Compound  Space group  System  Functional  Remark  Result  measured
α-perfluoromethane  -  at 2 GPa  r2SCAN+D4  doubtful  hole mass (harmonic mean over directions) 6.903 m_e  -
SnZrO3  P4mm  -  WC  -  hole mass (harmonic mean over directions) 0.519 m_e  -
Mg4CoCu3  P4/mmm  -  LAK  -  net magnetic moment 0.17 μB per atom  -
ZrTiVN3  P3m1  -1.5% biaxial strain in the (11-20) plane  PBEsol+DMFT  -  theoretical band gap 0.00 eV  -
MnCu5P  P4/mmm  -  LDA  -  formation energy 0.16 eV per atom  -
Sr2Sc2O5  P4/mmm  -  rigid-ion Morse (force field)  -  volume 14.8 Å³ per atom  -
V4WIn3  P4/mmm  -  MACE-MPA-0 (machine-learned potential)  -  shear modulus (Hill average) 47.33 GPa; Young's modulus (Hill average) 124.6 GPa; elastic constant C11 164.2 GPa; elastic constant C12 92.60 GPa; elastic constant C13 95.10 GPa; elastic constant C33 131.7 GPa  -
TaRu2In  Fm-3m  +4.5% shear strain between [110] and [001]  PBEsol  doubtful: the average over energy may be far from the value at the Fermi level itself, and can even change the other way  density of states within about 0.2 eV of the Fermi level 0.133 states/eV per atom  -
PtNb2S6  C2/m  -  GFN1-xTB (tight binding)  -  theoretical band gap 0.00 eV  -
CrN2  P-6m2  -  vdW-DF3-opt1  -  theoretical band gap 0.63 eV  -
Al7N2P5  I-4m2  -  PBEsol  doubtful  extinction coefficient at 589 nm 0.207  -
trilithium tantalate (Li3TaO4)  Pmn21  at 7.5 GPa  PBEsol  -  theoretical band gap 3.80 eV  Li3TaO4 (alloy, Fm-3m) at ambient pressure: band gap 4.65 eV
Zr2WTi2C5  R3m  R3m order with 12% unlike pairs  HSE06  doubtful: it includes the strain energy of another functional's geometry  energy relative to the R-3m order with 0% unlike pairs 2.519 meV/atom  -
PdCu2Al3  P4/mmm  +1.6% biaxial strain in the (001) plane  PBEsol  -  density of states within about 0.2 eV of the Fermi level 0.260 states/eV per atom; energy relative to the unstrained cell 2.734 meV/atom; mean in-plane stress, positive in tension 2.403 GPa  -
Mg2CuInSe4  P1  Cm order with 54% unlike pairs  r2SCAN  -  volume 25.4 Å³ per atom  -
HfSn3S7Se  R3m  -  HSE06  -  theoretical smallest direct gap 1.567 eV  -